Simulation summary

ZrSnS2Se2 (space group P3m1); rev-vdW-DF2; volume 24.2 Å^3/atom
C$_7$H$_4$Cl$_2$O (space group P2$_1$), biaxial ε$_∥$ = +1.5%, (001) plane; rVV10; volume 12.3 Å^3/atom [experiment: unstrained C7H4Cl2O (P21): volume 12.56 Å³/atom (120 K, diffraction)]
Ga$_2$SnTe (space group I$\bar{4}$2d), uniaxial strain ε = +1.5% along [100]; vdW-DF2; volume 35.1 Å^3/atom
IrTi$_7$ (space group I4/mmm); DFT-r2SCAN; volume 16.4 Å^3/atom
ZrPtSe4 (space group P2/m); r2SCAN+D3(BJ); volume 23.4 Å^3/atom
La6In2N (space group Fm-3m); TM; volume 29.3 Å^3/atom
Fe$_7$Al$_2$ (space group P$\bar{3}$m1); DFT-PBEsol; volume 11.3 Å^3/atom
rock salt YN; MACE-MPA-0+D3(BJ) (machine-learned potential); volume 14.5 Å^3/atom [experiment: volume 14.50 Å³/atom (diffraction)]
C4N5Se3 (space group P-1), at 4.5 GPa; rVV10; volume 12.7 Å^3/atom
Zn3P2O8 (space group P-1), -0.75% uniaxial strain along [010]; DFT-HSE06; volume 11.4 Å^3/atom [experiment: unstrained Zn3P2O8 (C2/c): volume 12.80 Å³/atom (diffraction)]
RbAgSiCl$_6$ (space group P312); DFT-r2SCAN; volume 29.4 Å^3/atom
RbPbP (space group P6$_3$mc); DFT-PBEsol; volume 32.5 Å^3/atom